Computed values

the RPA on formation and cohesion (on r2SCAN's orbitals) predicts that Hf2O [Pnnm, No. 58] has a cohesive energy in the random-phase approximation of 6.87 eV per atom and an E_f (RPA) of -1.83 eV per atom.
the RPA on formation and cohesion (on r2SCAN's orbitals) gives InPt [C2/m, No. 12] a cohesive energy in the random-phase approximation of 4.58 eV per atom.
the RPA on formation and cohesion (on r2SCAN's orbitals) gives Hf3SiO8 [P-43m] a cohesive energy in the random-phase approximation of 7.15 eV per atom and an E_f (RPA) of -3.55 eV per atom.
the RPA on formation and cohesion (on r2SCAN's orbitals) predicts that Zr8N5 [R-3m, No. 166] has a cohesive energy in the random-phase approximation of 6.94 eV per atom.
the RPA on formation and cohesion (on r2SCAN's orbitals) predicts that Pd3Sr4Ge [Pmm2, No. 25] has a cohesive energy in the random-phase approximation of 3.18 eV per atom and an E_f (RPA) of -0.59 eV per atom.
the RPA on formation and cohesion (on r2SCAN's orbitals) predicts that Sb2Si3O9 [P63/m, No. 176] has a cohesive energy in the random-phase approximation of 5.40 eV per atom and an E_f (RPA) of -2.47 eV per atom.
the RPA on formation and cohesion (on r2SCAN's orbitals) predicts that BeMgSe2 [I-42d, No. 122] has a cohesive energy in the random-phase approximation of 3.56 eV per atom and an E_f (RPA) of -1.24 eV per atom.
the RPA on formation and cohesion (on r2SCAN's orbitals) predicts that BiZr5 [R32, No. 155] has a cohesive energy in the random-phase approximation of 5.51 eV per atom.
the RPA on formation and cohesion (on r2SCAN's orbitals) predicts that CdNaAs [Pnma, No. 62] has a cohesive energy in the random-phase approximation of 2.09 eV per atom and an E_f (RPA) of -0.48 eV per atom.
the RPA on formation and cohesion (on r2SCAN's orbitals) gives Cd3ZnSe4 [P-43m] a cohesive energy in the random-phase approximation of 2.47 eV per atom and an E_f (RPA) of -0.77 eV per atom.
the RPA on formation and cohesion (on r2SCAN's orbitals) gives NbMnSi [P-62m] a cohesive energy in the random-phase approximation of 5.19 eV per atom.
the RPA on formation and cohesion (on r2SCAN's orbitals) predicts that B2 lead monosulfide has a cohesive energy in the random-phase approximation of 3.28 eV per atom and an E_f (RPA) of -0.41 eV per atom. In experiments on PbS (Fm-3m), the formation enthalpy is -0.518 eV/atom (298 K). In experiments on PbS (NaCl type, Fm-3m), the cohesive energy is 135.9 kcal/mol, or 2.947 eV per atom.
the RPA on formation and cohesion (on r2SCAN's orbitals) predicts that ZnNi3 [I4/mmm, No. 139] has a cohesive energy in the random-phase approximation of 3.64 eV per atom and an E_f (RPA) of -0.17 eV per atom.
the RPA on formation and cohesion (on r2SCAN's orbitals) predicts that In3ZnZr2 [Cmmm, No. 65] has a cohesive energy in the random-phase approximation of 3.76 eV per atom.
the RPA on formation and cohesion (on r2SCAN's orbitals) gives Pd2MgCa2 [Immm, No. 71] a cohesive energy in the random-phase approximation of 2.96 eV per atom and an E_f (RPA) of -0.638 eV per atom.
the RPA on formation and cohesion (on r2SCAN's orbitals) predicts that fct iron platinum has a cohesive energy in the random-phase approximation of 5.26 eV per atom and an E_f (RPA) of -0.358 eV per atom. Experiment gives it a formation enthalpy of -45.9 kJ/mol (give or take 0.02).